According to DFT (r2SCAN), Ir2Cu3 (R-3m) has a shortest Cu–Cu distance of 2.51 angstrom and a minimum iridium–copper bond distance d_min of 2.64 angstrom.
According to DFT (r2SCAN), AgAu4 (C2/m) (remark: metallic, and in good metals electrons carry most of the heat) has a Pugh ratio (K/G) of 5.93, a longitudinal acoustic velocity of 3.20 km/s, a shear wave velocity of 1.19 km/s, an average sound velocity of 1.35 km/s, a θ_Debye of 155 K and a minimum lattice thermal conductivity κ_min of 0.46 W m⁻¹ K⁻¹.
According to hybrid DFT (HSE06), BiVO3F (P21/c) has a largest absolute integrated magnetization in any V atomic sphere of 0.73 Bohr magnetons.
At the DFT (r2SCAN) level, the 155Gd Mössbauer spectrum of Li4Gd3Si4 (Immm) shows an average isomer shift relative to the SmPd3 source of 0.48 mm/s.
According to DFT (r2SCAN), Hf2NbZn (P4/mmm) has an imaginary part of the interband dielectric function at 0.5 eV of 67, an imaginary part of the interband dielectric function at 0.75 eV of 38, an imaginary part of the interband dielectric function at 1 eV of 36, an imaginary part of the interband dielectric function at 1.25 eV of 21, an imaginary part of the interband dielectric function at 1.5 eV of 14 and an imaginary part of the interband dielectric function at 2 eV of 16.
According to r2SCAN+U+rVV10, TiCl3 (P-1) has a density of states effective mass of holes of 8.4 m_e, an effective valence band density of states (300 K) of 6.1e+20 per cm³ and a spacing between the uppermost valence band and the next one of like spin of 0.01 eV.
According to DFT (r2SCAN), BaSrF4 (P4/mmm) has a G-modulus of 29.8 GPa, a modulus of elasticity of 77.7 GPa, a Poisson ratio of 0.31, a mass per unit volume of 4.64 g/cm3, a bulk modulus B of 66.8 GPa and an elastic anisotropy (universal index) of 0.01.
At the r2SCAN+rVV10 level, Sn2Te3 (Pnma) shows a stiffness coefficient c11 of 24.4 GPa, a stiffness coefficient c12 of 19.5 GPa, a stiffness coefficient c13 of 10.3 GPa, a stiffness coefficient c22 of 74.8 GPa, a stiffness coefficient c23 of 13.4 GPa and a stiffness coefficient c33 of 29.7 GPa.
According to r2SCAN+U, Ba4NiRe2O12 (R-3m) has an in-plane (ab) hole effective mass of 2.4 m_e and a hole mass parallel to the c-axis of 7.5 m_e.
According to r2SCAN+rVV10, Ba4SnSbO (Cmcm) has a minimum barium–oxygen bond distance d_min of 2.65 angstrom, a minimum barium–antimony bond distance d_min of 3.45 angstrom and a minimum barium–tin bond distance d_min of 3.63 angstrom.
At the DFT (r2SCAN) level, LaPtSi3 (I4mm) (remark: metallic, and in good metals electrons carry most of the heat) shows a Pugh ratio (K/G) of 1.92, a longitudinal acoustic velocity of 5.27 km/s, a shear wave velocity of 2.92 km/s, an average sound velocity of 3.26 km/s, a θ_Debye of 367 K and a minimum lattice thermal conductivity κ_min of 0.89 W m⁻¹ K⁻¹. Experimentally, it has a Debye temperature of 344 K (tetragonal BaNiSn3-type, powder, calorimetric, specific heat).
According to DFT (r2SCAN), SrCo3P2 (C2/m) has a stiffness coefficient c46 of 4.9 GPa.